Simulation summary

D019 MoIr3 ((0001) biaxial strain, ε = -0.75%) was studied in DFT (r2SCAN) (remark: without LO-TO splitting), where its highest Γ-point phonon frequency equals 215 1/cm.
Within PET-OMAD-S (machine-learned potential), YPd2Sn (space group Fm-3m, #225) (at 10 GPa) (remark: without LO-TO splitting) is found to have a highest Γ-point phonon frequency of 199 1/cm.
Cd3S2Se (space group Immm) (at 1 GPa) was studied in CHGNet 0.3.0 (machine-learned potential) (remark: without LO-TO splitting), where its highest Γ-point phonon frequency equals 182 1/cm.
Within DFT (r2SCAN), zinc-blende HgSe (space group F-43m, #216) ((110)-plane biaxial strain: +2%, cell clamped out of plane) (remark: without LO-TO splitting) is found to have a highest Γ-point phonon frequency of 105 1/cm. In the lab, unstrained HgSe (F-43m) shows a highest zone-centre phonon of 133 cm⁻¹ (90 K, Raman scattering).
Within rVV10, HgB2C8N8 (space group P-3m1) (+1.5% biaxial strain in the (0001) plane) (remark: without LO-TO splitting) is found to have a highest Γ-point phonon frequency of 2258 1/cm.
Within EAM (force field), MoPd2 (space group Immm, #71) (remark: without LO-TO splitting) is found to have a highest Γ-point phonon frequency of 175 1/cm.
Within PET-OMAD-S (machine-learned potential), NiGe (space group P213) (remark: without LO-TO splitting) is found to have a highest Γ-point phonon frequency of 249 1/cm.
Cd2Sn2As2BiSb (space group C2, #5) (at 0.5 GPa) was studied in SevenNet-l3i5+D3(BJ) (machine-learned potential) (remark: without LO-TO splitting), where its highest Γ-point phonon frequency equals 201 1/cm.
Within PET-OMat-S (machine-learned potential), ScNbCo4 (space group F-43m) (remark: without LO-TO splitting) is found to have a highest Γ-point phonon frequency of 333 1/cm.
Within DFT-PBEsol, Ge4SnSSe4 (space group R3m, #160) (uniaxial strain ε = +0.75% along [1-100]) (remark: without LO-TO splitting) is found to have a highest Γ-point phonon frequency of 230 1/cm.
Ba3CaSe4 (space group Cmmm, #65) was studied in DFT (r2SCAN) (remark: without LO-TO splitting), where its highest Γ-point phonon frequency equals 170 1/cm.
Within hybrid DFT (HSE06), RbPbI3 (space group I4/mcm, #140) (cell parameters taken from CsPbI3) (remark: without LO-TO splitting) is found to have a highest Γ-point phonon frequency of 109 1/cm.
Within DFT (r2SCAN), WGe5C6 (space group C222) (at 3 GPa) (remark: without LO-TO splitting) is found to have a highest Γ-point phonon frequency of 782 1/cm.
Sn3Si5 (space group R3m) (at 2 GPa) was studied in MACE-MPA-0 (machine-learned potential) (remark: without LO-TO splitting), where its highest Γ-point phonon frequency equals 415 1/cm.
Within r²SCAN+D3(BJ), BCl3 (space group P63/m, #176) (remark: without LO-TO splitting) is found to have a highest Γ-point phonon frequency of 928 1/cm.
Within DFT-PBEsol, SrSnS3 (space group Pnma, #62) (remark: without LO-TO splitting) is found to have a highest Γ-point phonon frequency of 322 1/cm.